ordered Zr0.5Ti0.5GeSi (C2) by PBEsol -> unit-cell parameter a 5.012 angstrom, cell length b 8.572 angstrom, cell length c 5.085 angstrom, theoretical density 5.946 g cm⁻³, mean NN distance 2.630 angstrom, average distance between Zr and its 10 nearest neighbours 2.788 angstrom
VTaO4 (Cmmm) by PBE -> unit-cell parameter a 6.617 angstrom, cell length b 6.742 angstrom, cell length c 3.036 angstrom, theoretical density 7.255 g cm⁻³, mean NN distance 2.003 angstrom, shortest interatomic distance d_min 1.996 angstrom
AsSbSTe2, two-dimensional (2D) nanosheet, in-plane strain εxx = εyy = +1.6% by LDA -> unit-cell parameter a 4.037 angstrom, distance between the outermost atomic planes 6.746 angstrom
calcium bromide, film, in (001) orientation,, with a thickness of about 11 Å by PBE -> unit-cell parameter a 9.712 angstrom, cell length b 9.712 angstrom, mean NN distance 2.838 angstrom, distance between the outermost atomic planes 8.928 angstrom
Y2Sc4AlN7 (Imm2) by PBE -> unit-cell parameter a 3.233 angstrom, cell length b 4.634 angstrom, cell length c 22.69 angstrom, theoretical density 4.715 g cm⁻³, mean NN distance 2.240 angstrom, average distance between Y and its 6 nearest neighbours 2.340 angstrom
GeSi3 (Cmcm) by PBEsol -> unit-cell parameter a 7.776 angstrom, cell length b 10.98 angstrom, cell length c 3.892 angstrom
Ti6AgAu (Fm-3m) by PBE -> unit-cell parameter a 8.169 angstrom
Pd2In3 (P-3m1) by PBE -> unit-cell parameter a 4.615 angstrom, cell length c 5.632 angstrom, theoretical density 8.907 g cm⁻³, mean NN distance 2.789 angstrom, shortest interatomic distance d_min 2.788 angstrom; vs observed: a = 4.52, c = 5.49 Å (D5_13)
L21 FeCo2Ge by PBEsol -> unit-cell parameter a 5.648 angstrom; vs observed: a = 5.738 Å
barium stannate (Imma) by PBEsol -> unit-cell parameter a 5.848 angstrom, cell length b 8.270 angstrom, cell length c 5.848 angstrom, theoretical density 7.141 g cm⁻³, mean NN distance 2.237 angstrom, average distance between Ba and its 5 nearest neighbours 2.919 angstrom; vs observed: BaSnO3 (Pm-3m): density 7.23 g/cm³ (calculated from lattice parameter)
Ge3C (Cm), In_{Ge} (site 1 of 12), on 1 of 36 sublattice sites by r²SCAN -> unit-cell parameter a 6.283 angstrom, cell length b 3.628 angstrom, cell length c 24.35 angstrom, average distance from the dopant site to its 3 nearest neighbors 2.360 angstrom, lattice volume change on a per-atom basis 0.410 %
silver chloride (R-3m), Cd_{Ag}, 12.5% Cd doping, +2.4% biaxial strain in the (111) plane by PBEsol -> unit-cell parameter a 3.942 angstrom, cell length c 9.268 angstrom, average distance from the dopant site to its 6 nearest neighbors 2.804 angstrom, lattice volume change on a per-atom basis 2.535 %
Ti2GeSi3 (C2) by PBE -> unit-cell parameter a 4.871 angstrom, cell length b 8.370 angstrom, cell length c 4.951 angstrom
half-Heusler ScNiSb, Ge_{Sb}, on 1 of 8 sublattice sites by PBE -> unit-cell parameter a 6.091 angstrom, average distance from the dopant site to its 4 nearest neighbors 2.600 angstrom, lattice volume change on a per-atom basis -1.207 %
ordered In0.4Ga0.6As (F222), Ge_{Ga} (site 1 of 2), on 1 of 9 sublattice sites by PBEsol -> unit-cell parameter a 5.843 angstrom, cell length b 5.843 angstrom, cell length c 29.34 angstrom, average distance from the dopant site to its 4 nearest neighbors 2.521 angstrom, lattice volume change on a per-atom basis 1.002 %
ordered W0.5Mo0.5N (Cmce) by PBE -> unit-cell parameter a 5.751 angstrom, cell length b 9.971 angstrom, cell length c 5.714 angstrom
MgZn2In2O6 (R3m), N_{O} (next to 1 In and 3 Zn), 16.7% N doping by PBEsol -> unit-cell parameter a 3.394 angstrom, cell length c 41.79 angstrom, average distance from the dopant site to its 4 nearest neighbors 2.066 angstrom, lattice volume change on a per-atom basis -1.130 %
ordered WS0.25Se1.75 (Pm) by r2SCAN+rVV10 -> unit-cell parameter a 5.685 angstrom, cell length b 3.283 angstrom, cell length c 13.09 angstrom
NbWCN (P3m1), Ti_{Nb} (site 3 of 3), 11.1% Ti doping by PBE -> unit-cell parameter a 2.961 angstrom, cell length c 17.17 angstrom, average distance from the dopant site to its 6 nearest neighbors 2.262 angstrom, lattice volume change on a per-atom basis -0.436 %
CoNi3Si8 (Fmmm) by PBE -> unit-cell parameter a 7.637 angstrom, cell length b 7.637 angstrom, cell length c 10.84 angstrom
VNbC2 (P4/mmm) by PBE -> unit-cell parameter a 3.078 angstrom, cell length c 4.334 angstrom, theoretical density 6.788 g cm⁻³, mean NN distance 2.167 angstrom, shortest interatomic distance d_min 2.167 angstrom
MoReS3Se (P3m1), biaxially strained by -3% in the (0001) plane by PBE+D3(BJ) -> unit-cell parameter a 3.041 angstrom, cell length c 12.62 angstrom
ordered Ba0.5Sr0.5Zr0.5Ti0.5O3 (F-43m) by PBEsol -> unit-cell parameter a 8.087 angstrom
LaPt2Si2 (Cmme), In_{Si} (5-fold site), on 1 of 12 sublattice sites by PBEsol -> unit-cell parameter a 6.077 angstrom, cell length b 6.170 angstrom, cell length c 9.772 angstrom, average distance from the dopant site to its 5 nearest neighbors 2.707 angstrom, lattice volume change on a per-atom basis 2.387 %